Formula	Space group	Method	Bulk modulus [GPa]	measured
CsCl-type TiCo	-	r2SCANh	156	bulk modulus 154 GPa
BaV₂O₆·H₂O	P2₁2₁2₁, No. 19	r2SCAN+D4, Reuss's bound, as under hydrostatic pressure	31	-